First-principles data

We ran rev-vdW-DF2 on CdCl2-type NiCl2 in No. 166 and found that its volume is 19 Å³ per atom. As measured, NiCl2 (R-3m) has a volume of 20.31 Å³/atom (diffraction). We ran GGA-PBEsol on Ru4BiP in No. 99 and found that its volume is 16 Å³ per atom. When Cu2SeCl2 in No. 47 is calculated with r2SCAN+D3(BJ), the volume is 23 Å³ per atom. When InGaAlN3 in No. 9 is calculated with PET-OMAD-S (machine-learned potential), the volume is 12 Å³ per atom. We ran TPSS on HgSnSeTe in No. 46 and found that its volume is 28 Å³ per atom. When Si4C3Ge in No. 38 is calculated with rev-vdW-DF2, the volume is 13 Å³ per atom. We ran rigid-ion Morse (force field) on CaSrTi2O6 in No. 25 (ε_[100] = +2.25%, uniaxial) (remark: doubtful) and found that its volume is 12 Å³ per atom. We ran PBE+D3(BJ) on WMoTa2S8 in No. 156 ((0001) plane strained biaxially by -0.5%) and found that its volume is 18 Å³ per atom.